DFT results

- ScMo3 in Immm: r²SCAN calculated band gap 0.0 eV
- Sn₅PdAs₄ in I4/mmm: r²SCAN calculated band gap 0.0 eV
- silver molybdate (Ag₂MoO₄) in Fd-3m: r²SCAN calculated band gap 2.4 eV; vs experiment: optical gap 3.38 eV (the highest of five samples, the lowest being 3.30 eV, at an unstated temperature, by diffuse reflectance, on a powder)
- Mn₂Ti₃WP₆O₂₄ in R3: r²SCAN+U calculated band gap 0.9 eV
- BiMnSbO6 in P-31c: HSE calculated band gap 2.4 eV
- Ag₂AsPS₄ in P1: HSE calculated band gap 2.8 eV
- GaRaH₅ in P2₁: HSE calculated band gap 4.4 eV
- YCr6S8 in R-3: HSE calculated band gap 0.2 eV